When Ca2MgZn3 (P63/mmc) is calculated with SOGGA11, the density of states within about 0.4 eV of the Fermi level is 0.539 states/eV per atom. We ran r2SCAN+rVV10 on Fe<sub>2</sub>Zr<sub>3</sub>Si<sub>4</sub> (C2/m) and found that its density of states within about 0.4 eV of the Fermi level is 0.505 states/eV per atom. When indium substituting for gallium in niobium gallium carbide (Nb<sub>2</sub>GaC) (R-3m) (substituted fraction x = 1/7) is calculated with DFT (PBEsol), the density of states within about 0.4 eV of the Fermi level is 0.467 states/eV per atom. When CoMn<sub>2</sub>S<sub>4</sub> (C2/m) is calculated with r2SCAN meta-GGA (remark: not the ground state; doubtful: the cell isn't fully relaxed), the density of states within about 0.4 eV of the Fermi level is 0.404 states/eV per atom, the spin polarisation near the Fermi level is 86.49 % and the largest spin moment on one atom is 3.798 μB. When L12 CrNi<sub>3</sub> is calculated with HSE06 hybrid DFT (remark: doubtful: the run may have ended in a false, metastable or unconverged electronic or spin state), the density of states within about 0.4 eV of the Fermi level is 0.630 states/eV per atom, the spin polarisation near the Fermi level is 12.85 % and the largest spin moment on one atom is 3.216 μB. We ran r2SCAN meta-GGA on neutral indium on the scandium site in ScCuIn (P31m) (27 atoms per supercell) and found that its density of states within about 0.4 eV of the Fermi level is 0.412 states/eV per atom. When ZrTiTaGe<sub>2</sub> (Cmmm) is calculated with MS2, the density of states within about 0.4 eV of the Fermi level is 0.504 states/eV per atom. In experiments on CuWO4 (P-1), the ordered moment is 0.67 μB (for Cu). We ran DFT (PBEsol) on triclinic cupric tungstate (P-1) (remark: not the ground state) and found that its density of states within about 0.4 eV of the Fermi level is 0.209 states/eV per atom, its spin polarisation near the Fermi level is -23.93 % and its largest spin moment on one atom is 0.607 μB. When Al substituting for Sn in Co4Ga3Sn (R-3m) (1 in 4) is calculated with DFT (PBEsol), the density of states within about 0.4 eV of the Fermi level is 0.580 states/eV per atom, the spin polarisation near the Fermi level is 17.26 % and the largest spin moment on one atom is 0.566 μB. We ran rSCAN on TaIrSi (Pnma) and found that its density of states within about 0.4 eV of the Fermi level is 0.302 states/eV per atom. We ran optB88-vdW on LaTa<sub>2</sub>Ir<sub>2</sub> (I4/mmm) and found that its density of states within about 0.4 eV of the Fermi level is 0.622 states/eV per atom. When gallium substituting for germanium in MgPt<sub>7</sub>Ge<sub>2</sub>Bi<sub>2</sub> (Fmmm) (substituted fraction x = 1/4) is calculated with SG4, the density of states within about 0.4 eV of the Fermi level is 0.577 states/eV per atom. When a neutral Hf vacancy (site 2 of 3) in Hf3Ta2NbN6 (P3m1) (48-atom cell) is calculated with r2SCAN meta-GGA, the density of states within about 0.4 eV of the Fermi level is 0.285 states/eV per atom. When Hf<sub>2</sub>TiSnTe<sub>6</sub>S<sub>2</sub> (P2/m) is calculated with r2SCAN+D3(BJ), the density of states within about 0.4 eV of the Fermi level is 0.302 states/eV per atom and the energy of mixing from Hf2TiSnS8 and Hf2TiSnTe8 in the P2/m structure is 9.044 meV/atom. We ran AM05 on Ir<sub>3</sub>Al<sub>4</sub> (R-3m) and found that its density of states within about 0.4 eV of the Fermi level is 0.398 states/eV per atom. We ran HSEsol on Ti<sub>15</sub>AgC<sub>16</sub> (Im-3m) and found that its density of states within about 0.4 eV of the Fermi level is 0.138 states/eV per atom. When a neutral Nb vacancy (site 4 of 4) in Nb4WSe10 (Cm) (45-atom cell) is calculated with HSE06 hybrid DFT, the density of states within about 0.4 eV of the Fermi level is 0.488 states/eV per atom. We ran N12 on distrontium copper trioxide (Sr<sub>2</sub>CuO<sub>3</sub>) (Immm) and found that its density of states within about 0.4 eV of the Fermi level is 0.135 states/eV per atom. We ran HSE06 hybrid DFT on tin substituting for vanadium in tetragonal spinel ZnV<sub>2</sub>O<sub>4</sub> (substituted fraction x = 1/8) (remark: doubtful: the run may have ended in a false, metastable or unconverged electronic or spin state) and found that its density of states within about 0.4 eV of the Fermi level is 0.058 states/eV per atom, its spin polarisation near the Fermi level is 99.75 % and its largest spin moment on one atom is 1.797 μB. We ran GAM on LaZrNi4Ga2 (P-6m2) and found that its density of states within about 0.4 eV of the Fermi level is 0.760 states/eV per atom. We ran r2SCAN meta-GGA on SrPdZnGa (R3m) and found that its density of states within about 0.4 eV of the Fermi level is 0.428 states/eV per atom. When Zr<sub>3</sub>Ti<sub>2</sub>NbNi<sub>9</sub> (Cm) is calculated with r2SCAN meta-GGA, the density of states within about 0.4 eV of the Fermi level is 0.801 states/eV per atom and the energy of mixing from Ti2Nb4Ni9 and Zr4Ti2Ni9 in the Cm structure is 7.291 meV/atom. We ran AM05 on mercury substituting for gallium in InGaS<sub>2</sub> (I4/mcm) (substituted fraction x = 1/8) and found that its density of states within about 0.4 eV of the Fermi level is 0.204 states/eV per atom. When lead substituting for strontium in Sr<sub>2</sub>CaInN (P4/mmm) (substituted fraction x = 1/16) is calculated with HSE06 hybrid DFT, the density of states within about 0.4 eV of the Fermi level is 0.615 states/eV per atom. When In5Al (Fmmm) is calculated with DFT (PBEsol), the density of states within about 0.4 eV of the Fermi level is 0.434 states/eV per atom. We ran r2SCAN meta-GGA on neutral copper on the selenium site in Cu<sub>4</sub>CrSe<sub>4</sub> (I-42m) (36 atoms per supercell) and found that its density of states within about 0.4 eV of the Fermi level is 0.454 states/eV per atom, its spin polarisation near the Fermi level is 69.04 %, its net spin moment of the cell is 9.009 μB and its largest spin moment on one atom is 3.242 μB. When Si<sub>4</sub>CGe<sub>3</sub> (Pmm2) is calculated with DFT-LDA, the density of states within about 0.4 eV of the Fermi level is 0.081 states/eV per atom. When an iridium substitutional in aluminium (Al) (I4/mmm) (with 1.56% iridium) is calculated with v2-sregTM, the density of states within about 0.4 eV of the Fermi level is 0.375 states/eV per atom. We ran DFT (PBEsol) on a neutral H interstitial in Ti2Se3 (R-3) (30-atom cell) and found that its density of states within about 0.4 eV of the Fermi level is 0.615 states/eV per atom. When CuPd<sub>7</sub>Ag<sub>10</sub> (Cm) (middle impurity pair) is calculated with r2SCAN meta-GGA, the density of states within about 0.4 eV of the Fermi level is 0.326 states/eV per atom. We ran HSE06+D3(BJ) on Hf<sub>3</sub>TiSe<sub>8</sub> (P2/m) and found that its density of states within about 0.4 eV of the Fermi level is 0.024 states/eV per atom. When NaCl-type gallium monotelluride is calculated with DFT-LDA (remark: doubtful), the density of states within about 0.4 eV of the Fermi level is 0.442 states/eV per atom.